DFT results

[r²SCAN] SmNiSb (No. 216): volume = 22.0 Å³/atom
[r²SCAN] La8Au2In (No. 12): volume = 33.2 Å³/atom
[r2SCAN+rVV10] Tl2PbSnCl6 (No. 14): volume = 30.2 Å³/atom
[r²SCAN] CsNa2CrH6 (No. 58): volume = 14.2 Å³/atom
[r²SCAN] Pd3CuGa4 (R3): volume = 14.5 Å³/atom
[r2SCAN+rVV10] cubic CsAuCl3: volume = 26.6 Å³/atom [experiment: CsAuCl3 (Fm-3m): volume 28.61 Å³/atom (diffraction)]
[r²SCAN] InPuO4(OH)2 (P-1): volume = 11.6 Å³/atom
[r²SCAN] Y4PtSe3 (No. 139): volume = 24.3 Å³/atom
[r²SCAN] BiAl(PO4)2 (No. 12): volume = 11.7 Å³/atom
[r²SCAN] MgNiIr4Ga2 (No. 123): volume = 13.6 Å³/atom
[r²SCAN] Na2LaAtO6 (R-3): volume = 14.7 Å³/atom
[r²SCAN] CsCdAsO4 (No. 148): volume = 18.8 Å³/atom
[r2SCAN+rVV10] Ag3InZrTe4 (No. 215): volume = 33.9 Å³/atom
[r2SCAN+U] Ba2CaYCo8O14 (No. 1): volume = 13.6 Å³/atom
[r²SCAN] Fr3Lu(PO4)2 (P-3m1): volume = 18.0 Å³/atom
[r²SCAN] BaCu2Ge3O9·H2O (No. 63): volume = 11.7 Å³/atom
[r2SCAN+rVV10] C28H29ClCuN3O4 (No. 1): volume = 9.1 Å³/atom
[r²SCAN] PdSi64 (No. 166): volume = 20.1 Å³/atom
[r2SCAN+U+rVV10] NaCuCo2Cl6 (No. 15): volume = 23.3 Å³/atom
[r²SCAN] Mg3AgAu12 (No. 123): volume = 17.3 Å³/atom
[r²SCAN] Sr5In4 (No. 12): volume = 37.5 Å³/atom
[r²SCAN] Rb2Ni3Se4 (No. 70): volume = 25.0 Å³/atom
[r²SCAN] AgAu2Zn (No. 123): volume = 16.5 Å³/atom
[r²SCAN] CsTlPuO4 (No. 74): volume = 21.5 Å³/atom